DFT results

Ge3Pb2Si (Cm) by GGA-PBE (remark: without LO-TO splitting) -> highest Γ-point phonon frequency 342 cm-1
wolframite-type FeO4W by r²SCAN -> density of states within about 0.4 eV of the Fermi energy 0.408 states/eV per atom, electron spin polarization in an energy window around EF -99.41 %, largest local magnetic moment (spin contribution) 3.716 μB; vs expt.: ordered moment = 4.75 μB (for Fe, at 30 K, by neutron diffraction, on a powder)
cubic Hf3N4, biaxially strained by +2% in the (111) plane, cell otherwise fixed by PET-MAD-S 1.6 (machine-learned potential) -> elastic strain energy 11.49 meV atom⁻¹, average in-plane stress (tensile positive) 7.727 GPa
ClHg2P (P3m1) by SCAN -> density of states within about 0.2 eV of the Fermi energy 0.135 states/eV per atom